MACE-MPA-0 (machine-learned potential) run on ordered Sn₀.₅Si₀.₅O₂ (C222₁, orthorhombic) finished: K0 = 19 GPa
PBEsol run on AlGa₂BN₄ (Amm2, orthorhombic) finished: electron effective mass m* = 0.43 m0
r2SCAN+rVV10 run on ordered In₀.₅Ga₀.₅S₀.₂₅Se₀.₇₅ (P3m1, trigonal), Cd_Ga defect (site 2 of 2), substituted fraction x = 1/8 finished: energy of substitution = 0.9 eV
LDA run on (0001)-oriented Cu₂HfP₂ surface (P3̄m1, trigonal), thickness t = 18.2 Å (remark: doubtful: it includes the strain energy of another functional's geometry) finished: surface energy σ = 0.8 J/m²
PBEsol run on nickel titanium (P4/mmm, tetragonal) finished: volume per atom = 13 Å³ per atom; vs lab value: TiNi (P21/m): volume 13.64 Å³/atom (diffraction)
mBJ run on Ti2N2O (Cc), C substituting for N (site 1 of 2), 25% C finished: total magnetization of the cell = 1 μB, largest on-site spin moment = 0.349 μB
PBE run on (101̄0)-oriented ordered CsCl₀.₅Br₀.₅ surface (R3̄m, rhombohedral), thickness t = 7.4 Å finished: average nearest-neighbor distance = 3.405 angstrom, vertical distance between the film's topmost and bottommost nuclei = 7.070 angstrom, minimum nearest-neighbour distance = 3.305 angstrom
PBEsol run on (112̄0)-oriented Be₃ZnS₂Se₂ surface (R3m, rhombohedral), thickness t = 7.2 Å finished: CBM depth below vacuum = 3.5 eV